Simulation summary

η2-AlCu in C2/m, Au substituting for Cu (site 3 of 3), 1 in 15 by LDA -> lattice constant a 11.91 Å, b lattice parameter 4.035 Å, lattice parameter c 6.829 Å, mean distance between the dopant and its 11 nearest neighbours 2.627 Å, volume change per atom 1.942 %
tetragonal tungsten disilicide in I4/mmm, +2% biaxial strain in the (001) plane by PBEsol -> lattice constant a 3.266 Å, lattice parameter c 7.770 Å [observed: unstrained WSi2 (MoSi2 type, I4/mmm): a = 3.212, c = 7.835 Å]
LiCuHf2Se5 in Cmcm by PBE+D3(BJ) -> lattice constant a 3.707 Å, b lattice parameter 12.74 Å, lattice parameter c 16.15 Å, calculated density 7.162 g/cm^3, mean nearest-neighbor separation 2.564 Å, mean interlayer spacing ⟨d⟩ 6.370 Å
cristobalite-like germanium diselenide in I-42d, point defect Al_Ge, 25% Al substitution by PBEsol -> lattice constant a 5.560 Å, lattice parameter c 9.852 Å, mean distance between the dopant and its 4 nearest neighbours 2.403 Å, volume change per atom -4.842 %
CdPbSSe in R3m by r2SCAN -> lattice constant a 4.042 Å, lattice parameter c 21.05 Å, calculated density 7.202 g/cm^3, mean nearest-neighbor separation 2.830 Å, shortest interatomic contact 2.688 Å
Li3Mg2 in P-1 by PBE -> lattice constant a 2.994 Å, b lattice parameter 4.814 Å, lattice parameter c 7.627 Å
bromellite (beryllium oxide), point defect Li_Be, doped with 4.17% lithium and biaxially strained by +2.4% in the (0001) plane by PBE -> lattice constant a 2.779 Å, lattice parameter c 4.379 Å, mean distance between the dopant and its 4 nearest neighbours 1.869 Å, volume change per atom 0.254 %
ordered Cd0.5Mg0.5Te in P3m1 by PBE -> lattice constant a 4.647 Å, lattice parameter c 7.581 Å
MgO3Zn2 in Imm2, point defect Mn_Zn, 1 in every 10 substituted by PBE -> lattice constant a 3.282 Å, b lattice parameter 9.815 Å, lattice parameter c 4.608 Å, mean distance between the dopant and its 4 nearest neighbours 2.049 Å, volume change per atom 0.518 %
AgPtRu2 in P3m1 by r2SCAN -> lattice constant a 2.747 Å, lattice parameter c 27.29 Å
Hf3S4Se2 in Cm by PBE+D3(BJ) -> lattice constant a 13.35 Å, b lattice parameter 3.639 Å, lattice parameter c 8.614 Å, calculated density 6.749 g/cm^3, mean nearest-neighbor separation 2.558 Å, ∠(a, c) of the conventional cell 104.9 °
barium tellurite in P21/m by PBEsol (remark: doubtful) -> lattice constant a 4.509 Å [observed: a = 4.633, b = 5.943, c = 7.104 Å (X-ray diffraction, on the paper's own axes)]
Cs2FCl in R-3m, Ba substituting for Cs, under -1.2% of biaxial strain in the (0001) plane (on the ordered crystal's own axes), 1 in 14 by PBEsol -> lattice constant a 4.427 Å, lattice parameter c 22.67 Å, mean distance between the dopant and its 6 nearest neighbours 2.845 Å, volume change per atom -0.665 %
strontium hydride bromide in P4/nmm by r2SCAN -> lattice constant a 4.228 Å, lattice parameter c 7.326 Å, calculated density 4.273 g/cm^3, mean nearest-neighbor separation 2.750 Å, shortest interatomic contact 2.519 Å [observed: a = 4.254, c = 7.29 Å (PbFCl type), density = 4.22 g/cm³ (PbClF type, 298 K)]
stishovite (silica) in P42/mnm, point defect F_O, 12.5% F substitution by PBEsol -> lattice constant a 4.376 Å, lattice parameter c 2.751 Å, mean distance between the dopant and its 3 nearest neighbours 1.994 Å, volume change per atom 11.12 %
CN2Ti3 in P-3m1, point defect O_N, 1 in every 8 substituted by PBE -> lattice constant a 3.031 Å, lattice parameter c 7.410 Å, mean distance between the dopant and its 6 nearest neighbours 2.212 Å, volume change per atom 0.379 %
Ag3Zn in P63/mmc, point defect Cu_Zn, 25% Cu substitution by r2SCAN -> lattice constant a 5.671 Å, lattice parameter c 4.694 Å, mean distance between the dopant and its 12 nearest neighbours 2.836 Å, volume change per atom -0.885 %
Ge2HfO8Zr in I-4m2, point defect Al_Ge (site 1 of 2), 1 in every 6 substituted by PBEsol -> lattice constant a 6.668 Å, lattice parameter c 6.264 Å, mean distance between the dopant and its 4 nearest neighbours 1.749 Å, volume change per atom -0.097 %
Ge7Si4Sn in P3m1, point defect As_Si (site 4 of 4), 1 in every 12 substituted by PBEsol -> lattice constant a 4.030 Å, lattice parameter c 19.64 Å, mean distance between the dopant and its 4 nearest neighbours 2.521 Å, volume change per atom 1.024 %
BiNbSe4, atomically thin sheet by LDA -> lattice constant a 3.678 Å, b lattice parameter 6.844 Å, mean nearest-neighbor separation 2.611 Å, thickness d from the bottommost to the topmost atom 3.203 Å, average distance from Nb to its 6 nearest neighbors 2.580 Å
cadmium indium selenide in I-42m by PBEsol -> lattice constant a 5.764 Å, lattice parameter c 11.74 Å, calculated density 5.601 g/cm^3, mean nearest-neighbor separation 2.612 Å, shortest interatomic contact 2.605 Å [observed: CdIn2Se4 (P-42m): density = 5.54 g/cm³ (direct experimental density, not x-ray)]
sinoite (disilicon dinitride oxide), point defect Bi_Si, 12.5% Bi substitution by PBE -> lattice constant a 9.330 Å, b lattice parameter 5.599 Å, lattice parameter c 4.990 Å, mean distance between the dopant and its 4 nearest neighbours 2.173 Å, volume change per atom 5.974 %
Hg4STe3 in I-42m, P substituting for S, 1 in 4 by r2SCAN -> lattice constant a 6.381 Å, lattice parameter c 12.90 Å, mean distance between the dopant and its 4 nearest neighbours 2.473 Å, volume change per atom -0.586 %
Al2AsSb in R3m, Sn substituting for Al (next to 3 As and 1 Sb), 1 in 16 by PBEsol -> lattice constant a 4.221 Å, lattice parameter c 41.02 Å, mean distance between the dopant and its 4 nearest neighbours 2.737 Å, volume change per atom 1.739 %
CHf2O in R-3m by PBEsol -> lattice constant a 3.225 Å, lattice parameter c 15.83 Å
orthorhombic CuO2Sr, point defect P_O (3-fold site), 6.25% P substitution by PBE -> lattice constant a 3.706 Å, b lattice parameter 16.45 Å, lattice parameter c 3.984 Å, mean distance between the dopant and its 3 nearest neighbours 2.214 Å, volume change per atom 2.222 %
Hg2Te3Zn in C2, point defect Al_Hg, 1 in every 8 substituted by PBEsol -> lattice constant a 7.420 Å, b lattice parameter 4.452 Å, lattice parameter c 10.21 Å, mean distance between the dopant and its 2 nearest neighbours 2.662 Å, volume change per atom -1.235 %
Ga2PAs in R3m by PBEsol -> lattice constant a 3.922 Å, lattice parameter c 38.45 Å
GaIn5P6 in P3m1 by PBEsol -> lattice constant a 4.106 Å, lattice parameter c 20.14 Å
AuInPdPt in Pmm2 by PBE -> lattice constant a 3.033 Å, b lattice parameter 3.828 Å, lattice parameter c 5.937 Å, calculated density 14.78 g/cm^3, mean nearest-neighbor separation 2.849 Å, shortest interatomic contact 2.845 Å
ordered MoAs0.5P0.5 in Pmn21 by PBEsol -> lattice constant a 3.262 Å, b lattice parameter 5.829 Å, lattice parameter c 6.324 Å, calculated density 8.224 g/cm^3, mean nearest-neighbor separation 2.469 Å, shortest interatomic contact 2.434 Å
PdCoSi4 in P4/mmm, Au substituting for Pd, 1 in 4 by PBEsol -> lattice constant a 3.794 Å, lattice parameter c 5.900 Å, mean distance between the dopant and its 8 nearest neighbours 2.542 Å, volume change per atom 1.318 %